rVV10 gives a freestanding sheet of AgCoCl3 (Cmc21, #36) (layer count 1) (remark: not the ground state) a heat of formation of -0.65 eV/atom.
HSE06 predicts that the neutral hydrogen interstitial (H_i) in NbPt (P4/mmm, #123) (32-atom simulation cell) has a density of electronic states g(E) within roughly 0.4 eV on either side of the Fermi level of 0.424 states/eV per atom.
HSE06 gives the (10-11) face of W7Ni6 (R-3m, #166) (t_film = 8.1 Å) (remark: doubtful: it includes the strain energy of another functional's geometry) a γ_surf of 3.18 J m⁻².
HSE06 predicts that 2H-ScCuO2 (P63/mmc) has a unit-cell edge length a of 3.230 Å and a unit cell dimension c of 11.40 Å. Experiment gives it a = 3.223, c = 11.413 Å.
DD-RSH-CAM predicts that an indium-for-boron substitution (InB) in BaBiBS4 (P-1, #2) (1-in-6 replacement) has a calculated max. energy gap near E_F of 2.892 eV and a calculated energy gap between occupied and unoccupied states of 2.892 eV. When undoped BaBiBS4 (C2/m) is measured, the band gap is 2.34 eV (experimental value quoted from Geng et al.).
HSE06 predicts that the (11-20) face of Mg2Cd3S4Se (R3m, #160) (t_film = 6.2 Å) has an electron affinity of 3.42 eV.
HSE06 predicts that a barium-for-strontium substitution (BaSr) (15-fold site) in Sr2GeO4 (Ama2, #40) (1-in-8 replacement) has a calculated max. energy gap near E_F of 5.034 eV and a calculated energy gap between occupied and unoccupied states of 5.034 eV.
r2SCAN predicts that a neutral tellurium vacancy defect (VTe) in Mn3Si2Te6 (P-31c, #163) (44-atom host supercell, chemical potentials taken from the elemental phases) (remark: not the ground state) has an E_f of 1.89 eV.
r²SCAN+SOC predicts that the (100) face of NbWMo (I4mm, #107) (t_film = 11.1 Å) has a calculated E_gap of 0.00 eV.
r2SCAN predicts that the (110) face of TiVRhGa (F-43m, #216) (t_film = 4.3 Å) has a density of electronic states g(E) within roughly 0.2 eV on either side of the Fermi level of 0.601 states/eV per atom, a spin polarization ratio near the Fermi energy of 48.98 % and a max. atomic spin moment m_s of 2.374 μ_B.
LDA gives the (100) face of SrPd2GaSn (P4/nmm, #129) (t_film = 6.9 Å) a density of electronic states g(E) within roughly 0.2 eV on either side of the Fermi level of 0.620 states/eV per atom.
DD-RSH-CAM predicts that Pb substituting for Ga (site 4 of 4) in Ga4SeS3 (P-6m2) (1 in 24) has a calculated energy gap between occupied and unoccupied states of 0.978 eV, a total magnetic moment per cell of 1 μ_B and a max. atomic spin moment m_s of 0.152 μ_B.